Calculated properties

Ti₂RhN (R-3m, no. 166)
functional: PET-OMat-S (machine-learned potential)
isotropic shear modulus μ (Hill approximation): 92.44 GPa
E_VRH: 240.8 GPa
single-crystal elastic constant C11: 366.7 GPa
single-crystal elastic constant C12: 111.2 GPa
single-crystal elastic constant C13: 110.6 GPa
single-crystal elastic constant C33: 439.7 GPa

two-layer pseudowollastonite (CaSiO3) (C2/c), +2.4% uniaxial strain along [001], other dimensions held
functional: r²SCAN
total (electronic + ionic) dielectric constant: 9.9
expt.: unstrained CaSiO3 (α, C2/c): static permittivity = 6.82 (ceramic, at microwave frequency)

BeCdSn2As4 (I-4)
functional: HISS+SOC
calculated energy band gap: 0.95 eV

LaBr2 (R3m), +2.4% biaxial strain in the (0001) plane
functional: rVV10
calculated energy band gap: 0.00 eV

digallium trisulfide (Cm, no. 8)
functional: HSE06
average distance between S and its 2 nearest neighbours: 2.281 angstrom

Mg₃CdTe₂S₂ (Cmm2, no. 35)
functional: r²SCAN
average electronic part of the relative permittivity: 4.941
long-wavelength refractive index n_∞ averaged over polarisation directions: 2.223

Sr2AuCu (Fm-3m)
functional: SCAN
mean atomic volume: 26.6 Å3/atom

Si₂MoWO₁₀ (P-1, no. 2)
functional: SCAN+rVV10
remark: doubtful: the cell and its end members may not have kept one structure
energy relative to the composition-weighted average of SiWO₅ and SiMoO₅ in their C2/c forms: 0.377 meV atom⁻¹

PtCdAg₂ (P-6m2, no. 187)
functional: PBEsol
remark: doubtful
room-temperature resistivity: 5.5 uOhm cm

w-boron monoarsenide, at 8 GPa
functional: r2SCAN-L
calculated energy band gap: 1.29 eV
expt.: BAs (cubic (zinc blende), F-43m) at ambient pressure: band gap = 1.82 eV (single crystal, 300 K, UV-visible absorption)

Mo₂CuRh (P4/mmm, no. 123)
functional: PBEsol
room-temperature resistivity: 30.1 uOhm cm

AuO (I4₁/a, no. 88)
functional: HSE06
calculated min. direct gap: 1.479 eV

Rb₂MnI₄ (I4/mmm, no. 139)
functional: HSE06
largest on-site spin moment: 4.666 Bohr magnetons

LuAuO (P4/nmm)
functional: PBEsol
mean atomic volume: 16.5 Å3/atom

V2CuS4 (Imm2), at 20 GPa
functional: PBEsol
near-Fermi-level density of states (DOS, window half-width ≈ 0.2 eV): 0.610 states/eV per atom

ThOHBr (R-3m, no. 166)
functional: LDA
mean atomic volume: 17.1 Å3/atom

Zr₂S₄Br₃Cl (P1, no. 1)
functional: SevenNet-0+D3(BJ) (machine-learned potential)
enthalpy of formation: -1.40 eV per atom

ZrSn₂Te₆ (P-31m, no. 162)
functional: BEEF-vdW
remark: doubtful: it relaxed to a cell whose proportions differ from the given one's by over 8%
lowest zone-center optical phonon frequency (negative if imaginary): 12.14 1/cm

HgMg3Te4 (Amm2), +2% uniaxial strain along [001]
functional: r2SCAN+D4
remark: doubtful
average electronic part of the relative permittivity: 6.365
long-wavelength refractive index n_∞ averaged over polarisation directions: 2.523

Mg5ZnTe3Se3 (R3)
functional: r²SCAN
total (electronic + ionic) dielectric constant: 7.6

GdIr₂Ga₂ (I4/mmm, no. 139), -2% uniaxial strain along [001]
functional: r²SCAN
near-Fermi-level density of states (DOS, window half-width ≈ 0.2 eV): 0.432 states/eV per atom
spin polarisation in the vicinity of the Fermi level: -14.87 %
largest on-site spin moment: 7.160 Bohr magnetons
E_strained − E_unstrained: 3.610 meV atom⁻¹
σ (uniaxial, tension positive): -3.243 GPa

Cu2CdSnTe4 (I-42m), -1.6% uniaxial strain along [001]
functional: revPBE0
calculated energy band gap: 1.36 eV

LaBi₂O₄I (P4/mmm, no. 123)
functional: HSE06
calculated min. direct gap: 2.461 eV

CaAl₂SiGeO₈ (P3, no. 143)
functional: PBEsol
isotropic aggregate V_S: 3.654 km/s
θ_D from the mean sound velocity: 514.3 K

La₃Sb₂Se (P-3m1, no. 164)
functional: HSE12s+SOC
remark: doubtful: the k-mesh, or the interpolation on it, may be too coarse
near-Fermi-level density of states (DOS, window half-width ≈ 0.2 eV): 0.314 states/eV per atom

AgCu (Pmma)
functional: PET-OMAD-S (machine-learned potential)
lowest zone-center optical phonon frequency (negative if imaginary): 74.68 1/cm

MgSn (Pm-3m, no. 221), on the lattice of InSn
functional: r²SCAN
near-Fermi-level density of states (DOS, window half-width ≈ 0.2 eV): 0.490 states/eV per atom
direction-averaged Drude plasma frequency: 9.606 eV
directionally averaged resistivity–mean free path product: 7.743 10⁻¹⁶ Ω m²

La₂O₂ClI (P4mm, no. 99)
functional: HSE06
calculated energy band gap: 4.89 eV

Ge₆S₃Se₂Te (C2/m, no. 12)
functional: HSE06
remark: doubtful: it includes the strain energy of another functional's geometry
enthalpy of formation: -0.12 eV per atom

NbSi (Pnma, no. 62)
functional: HSE06
remark: without LO-TO splitting
ω_max(Γ): 446 1/cm

In₄Al₃P₆Sb (Cm, no. 8), +4.5% shear strain between [001] and [010]
functional: optB88-vdW
calculated energy band gap: 1.04 eV

Sn₂SiS₂Se₄ (P3m1, no. 156)
functional: r2SCAN+D3(BJ)
remark: without LO-TO splitting
ω_max(Γ): 454 1/cm